Computed values

Experimentally, In2S3 (I41/amd) has a band gap of 1.96 eV. We ran HSE on In2S3 (R-3c) (remark: doubtful) and found that its theoretical largest E_g near the Fermi energy is 1.671 eV and its theoretical energy of the lowest unoccupied state relative to the highest occupied state is 1.671 eV.

In experiments on undoped BiSCl (Pnma), the band gap is 1.89 eV (experimental value quoted from Springer Materials). When neutral antisite S on the Cl sublattice (S_Cl) in demicheleite-(Cl) (bismuth thiochloride) (Pnma, #62) (24-atom cell) is calculated with HSE06@PBE, the theoretical largest E_g near the Fermi energy is 1.300 eV, the theoretical energy of the lowest unoccupied state relative to the highest occupied state is 0.867 eV, the total magnetic moment per cell is 1 μ_B and the maximum site-projected spin moment is 0.361 μ_B.

When a neutral O vacancy defect (Vac_O) (site 1 of 4) in ordered Cd₀.₅Zn₀.₅WO₄ (P2, #3) (24-atom cell) is calculated with HSE06@PBE, the theoretical largest E_g near the Fermi energy is 2.406 eV and the theoretical energy of the lowest unoccupied state relative to the highest occupied state is 2.406 eV.

We ran HSE06@PBE on a neutral S vacancy (next to 1 Cd and 3 Zn) in CdZnS2 (R3m) (28-atom cell) and found that its theoretical largest E_g near the Fermi energy is 2.384 eV and its theoretical energy of the lowest unoccupied state relative to the highest occupied state is 2.384 eV.

Experiment gives undoped BaTiO3 (P4mm) a band gap of 3.1 eV (single crystal). We ran HSE on neutral antisite Ti on the Ba sublattice (Ti_Ba) in barium metatitanate (Pm, #6) (30-atom cell) (remark: doubtful: the moment doesn't fit the electron count, so bands are partly filled on this k-mesh) and found that its theoretical largest E_g near the Fermi energy is 1.953 eV, its theoretical energy of the lowest unoccupied state relative to the highest occupied state is 0.000 eV, its total magnetic moment per cell is 1 μ_B and its maximum site-projected spin moment is 0.820 μ_B.

In experiments on Ga2PAs (alloy, F-43m), the band gap is 2.0 eV (300 K). We ran LAK on Ga2PAs (P2) and found that its theoretical largest E_g near the Fermi energy is 1.989 eV and its theoretical energy of the lowest unoccupied state relative to the highest occupied state is 1.989 eV.

We ran HSEsol on InN₄Sc₂Y (I-4m2, #119) (under -0.75% of biaxial strain in the (001) plane) and found that its theoretical largest E_g near the Fermi energy is 1.658 eV and its theoretical energy of the lowest unoccupied state relative to the highest occupied state is 1.658 eV.

When Ge on the P site (Ge_P) in ordered AlP₀.₂₅As₀.₅Sb₀.₂₅ (P-42m, #111) (1 in 4) is calculated with PBEsol+D3(BJ), the theoretical largest E_g near the Fermi energy is 0.410 eV and the theoretical energy of the lowest unoccupied state relative to the highest occupied state is 0.000 eV.

When neutral O in an interstitial position (Oᵢ) in As₂In₄NP (P1, #1) (32-atom cell) is calculated with r2SCAN0+D4 (remark: doubtful: the step to a band edge, which was taken from another method's bands, may not hold here), the theoretical largest E_g near the Fermi energy is 0.431 eV and the theoretical energy of the lowest unoccupied state relative to the highest occupied state is 0.431 eV.

When O₉Pb₃Ti₂Zr (Cmm2, #35) is calculated with r²SCAN, the theoretical largest E_g near the Fermi energy is 2.492 eV and the theoretical energy of the lowest unoccupied state relative to the highest occupied state is 2.492 eV.

We ran r²SCAN on Pb on the Ga site (Pb_Ga) (site 3 of 4) in AsGa₆P₅ (R3, #146) (1 in 12) and found that its theoretical largest E_g near the Fermi energy is 0.629 eV and its theoretical energy of the lowest unoccupied state relative to the highest occupied state is 0.000 eV.

When W2SeTe3 (P3m1) is calculated with B3LYP, the theoretical largest E_g near the Fermi energy is 1.657 eV and the theoretical energy of the lowest unoccupied state relative to the highest occupied state is 1.657 eV.

We ran GGA-PBEsol on H₄Li₂Pt (I4/mmm, #139) and found that its theoretical largest E_g near the Fermi energy is 1.735 eV and its theoretical energy of the lowest unoccupied state relative to the highest occupied state is 1.735 eV.

When BeBr2 (Ibam) is calculated with r2SCAN+D3(BJ), the theoretical largest E_g near the Fermi energy is 5.954 eV and the theoretical energy of the lowest unoccupied state relative to the highest occupied state is 5.954 eV.

When neutral antisite Mg on the Sn sublattice (Mg_Sn) (site 1 of 3) in MgO₂Sn (Pm, #6) (24-atom cell) is calculated with PBEsol+D3, the theoretical largest E_g near the Fermi energy is 1.422 eV and the theoretical energy of the lowest unoccupied state relative to the highest occupied state is 1.422 eV.

We ran PBE+U on a neutral S vacancy defect (Vac_S) (next to 1 Mg and 3 Zn) in ordered Mg₀.₂₅Cd₀.₅Zn₀.₂₅S (P3m1, #156) (32-atom cell) and found that its theoretical largest E_g near the Fermi energy is 1.251 eV and its theoretical energy of the lowest unoccupied state relative to the highest occupied state is 1.251 eV.

In the lab, undoped Bi4PbTe7 (P-3m1) shows a band gap of 0.2 eV. When a neutral Pb self-interstitial (Pbᵢ) in Bi₄PbTe₇ (P-3m1, #164) (36-atom cell) is calculated with r2SCAN+rVV10, the theoretical largest E_g near the Fermi energy is 0.461 eV and the theoretical energy of the lowest unoccupied state relative to the highest occupied state is 0.000 eV.

We ran PBEsol+D3(BJ) on F on the O site (F_O) (next to 3 Mg and 3 Zn) in Mg₂O₃Zn (P-3m1, #164) (1 in 12) and found that its theoretical largest E_g near the Fermi energy is 2.184 eV and its theoretical energy of the lowest unoccupied state relative to the highest occupied state is 0.000 eV.

In the lab, Mg0.25Zn0.75O (alloy, wurtzite, P63mc) shows a band gap of 3.8 eV (film, 300 K, optical absorption). When Ag on the Zn site (Ag_Zn) (site 4 of 6) in ordered Mg₀.₂₅Zn₀.₇₅O (P3m1, #156) (16.7% Ag) is calculated with HSEsol, the theoretical largest E_g near the Fermi energy is 0.610 eV, the theoretical energy of the lowest unoccupied state relative to the highest occupied state is 0.000 eV, the total magnetic moment per cell is 1 μ_B and the maximum site-projected spin moment is 0.575 μ_B.

We ran HSE on a neutral Sn vacancy defect (Vac_Sn) in S₇Sn₃TeTi (R3m, #160) (24-atom cell) and found that its theoretical largest E_g near the Fermi energy is 0.381 eV and its theoretical energy of the lowest unoccupied state relative to the highest occupied state is 0.000 eV.

As measured, undoped GaN (zincblende, F-43m) has a band gap of 3.3 eV (0 K, direct). When a neutral N vacancy defect (Vac_N) in zinc-blende gallium mononitride (F-43m, #216) (32-atom cell) is calculated with GGA-PBEsol, the theoretical largest E_g near the Fermi energy is 2.401 eV and the theoretical energy of the lowest unoccupied state relative to the highest occupied state is 0.000 eV.

Experimentally, WSeS (P3m1) has an optical gap of 1.89 eV (film, 1 layer, 4 K, reflectance contrast and photoluminescence). We ran r²SCAN on Bi on the S site (Bi_S) (site 2 of 2) in tungsten sulfide selenide (P-6m2, #187) (1 in 12) and found that its theoretical largest E_g near the Fermi energy is 0.234 eV and its theoretical energy of the lowest unoccupied state relative to the highest occupied state is 0.000 eV.

Experiment gives HfO2 (P21/c) a band gap of 5.7 eV (monoclinic). We ran GGA-PBE on monoclinic hafnium(IV) oxide (P2₁/c, #14) and found that its theoretical largest E_g near the Fermi energy is 4.011 eV and its theoretical energy of the lowest unoccupied state relative to the highest occupied state is 4.011 eV.

When ordered Ge₀.₂₅Si₀.₇₅O₂ (P2/m, #10) is calculated with HSE06@PBE, the theoretical largest E_g near the Fermi energy is 5.527 eV and the theoretical energy of the lowest unoccupied state relative to the highest occupied state is 5.527 eV.

When N on the O site (N_O) (site 1 of 2) in disodium peroxide (P31m, #157) (1 in 18) is calculated with B3LYP, the theoretical largest E_g near the Fermi energy is 1.838 eV, the theoretical energy of the lowest unoccupied state relative to the highest occupied state is 0.000 eV, the total magnetic moment per cell is 1 μ_B and the maximum site-projected spin moment is 0.510 μ_B.

When undoped GeSe (orthorhombic, Pnma) is measured, the band gap is 1.1 eV (indirect). We ran PBE0@PBE on a neutral Se vacancy defect (Vac_Se) in rhombohedral germanium(II) selenide (R3m, #160) (32-atom cell) and found that its theoretical largest E_g near the Fermi energy is 1.341 eV and its theoretical energy of the lowest unoccupied state relative to the highest occupied state is 1.341 eV.

When ordered CdS₀.₂₅Se₀.₅Te₀.₂₅ (P3m1, #156) is calculated with HSEsol, the theoretical largest E_g near the Fermi energy is 0.729 eV and the theoretical energy of the lowest unoccupied state relative to the highest occupied state is 0.729 eV.

Experimentally, MoO3 (Pnma) has a band gap of 2.8 eV (powder, diffuse reflectance). When beta′-molybdic anhydride is calculated with HSE06@PBE, the theoretical largest E_g near the Fermi energy is 3.311 eV and the theoretical energy of the lowest unoccupied state relative to the highest occupied state is 3.311 eV.

When Li2NbBiO6 (R-3) is calculated with GGA-PBE, the theoretical largest E_g near the Fermi energy is 1.279 eV and the theoretical energy of the lowest unoccupied state relative to the highest occupied state is 1.279 eV.

Experimentally, undoped NiO (R-3m) has a band gap of 4.0 eV (powder, O K-edge x-ray emission and absorption). We ran WC on Cr on the Ni site (Cr_Ni) in nickelous oxide (R-3m, #166) (1 in 14) (remark: doubtful: the moment doesn't fit the electron count, so bands are partly filled on this k-mesh) and found that its theoretical largest E_g near the Fermi energy is 0.798 eV and its theoretical energy of the lowest unoccupied state relative to the highest occupied state is 0.000 eV.

We ran PBE0@PBE on a neutral Se vacancy defect (Vac_Se) in a sheet of ordered GeS₀.₅Se₀.₅ (32-atom cell) and found that its theoretical largest E_g near the Fermi energy is 2.011 eV and its theoretical energy of the lowest unoccupied state relative to the highest occupied state is 2.011 eV.

When Al on the Si site (Al_Si) (site 2 of 4) in C₅Si₄Ti (R3m, #160) (1 in 16) is calculated with r²SCAN, the theoretical largest E_g near the Fermi energy is 0.856 eV and the theoretical energy of the lowest unoccupied state relative to the highest occupied state is 0.000 eV.